Ba₂CaB₆O₁₂ [R3̄, no. 148]; mBEEF; absorption edge at α = 10 μm⁻¹: 7.447 eV; 589 nm reflectivity: 5.954 %; real refractive index (589 nm): 1.645; extinction coefficient at 589 nm: 0.000; real refractive index (193 nm): 1.928; extinction coefficient at 193 nm: 0.021
BiFe₂AlO₆ [P4/mmm, no. 123]; optPBE-vdW; average volume per atom: 11.0 Å³/atom
Na₂OsCl₆ [R3̄, no. 148], -1.5% biaxial strain parallel to (0001), zero out-of-plane strain; HSE12s; maximum site-projected spin moment: 1.685 μB
In₄SnSb₂Se [Ama2, no. 40]; DFT (r2SCAN); mass per unit volume: 5.452 g/cc; average nearest-neighbour interatomic distance: 2.787 Å; lattice parameter along the a axis: 9.257 Å; cell parameter along the b axis: 9.252 Å; cell length c: 12.81 Å
CdSiN₂ [I4̄2d, no. 122]; HLE17; hole effective mass mh* harmonically averaged over directions: 1.222 m_e
CuCoSnSe₄ [Imma, no. 74], +3% biaxial strain parallel to (001); HSEsol; calculated E_gap: 0.81 eV
Y₂S₂Te [I4/mmm, no. 139]; DFT (r2SCAN); conduction-band effective mass: 0.28 m_e
Sr₄Al₅La [P4/mmm, no. 123]; MACE-MPA-0 (machine-learned potential) (remark: without LO-TO splitting); maximum zone-center phonon frequency (no LO-TO splitting): 183 cm⁻¹
Zr₂V₂S₇Se [Cm, no. 8]; DFT (PBEsol); magnetic moment: 0.12 Bohr magnetons per atom
HfZrGe₂O₈ [Pm, no. 6]; DFT (PBEsol); hole effective mass mh* harmonically averaged over directions: 2.189 m_e
Al₅PAs₄ [R3̄m, no. 166], +3.6% axial strain in the [0001] direction; r²SCAN+D3(BJ); DOS within ~0.2 eV of EF: 0.306 states/eV per atom
Rb₂FeSe₂O₆ [R3̄m, no. 166]; MACE-MPA-0 (machine-learned potential); bulk modulus B: 48 GPa
2H-ScCuO₂; hybrid DFT (HSE06); average volume per atom: 12.9 Å³/atom; vs experimental value: volume 12.79 Å³/atom (250 K, diffraction)
TaRuCu₃Pt [Cc, no. 9]; HISS; DOS within ~0.4 eV of EF: 0.501 states/eV per atom
W2VSnSe8 [P3m1]; rev-vdW-DF2; lattice parameter along the a axis: 3.491 Å; cell length c: 24.93 Å; mass per unit volume: 7.378 g/cc; average nearest-neighbour interatomic distance: 2.583 Å
AlPSnS [P3m1, no. 156]; DFT (LDA); enthalpy of formation: -0.43 eV per atom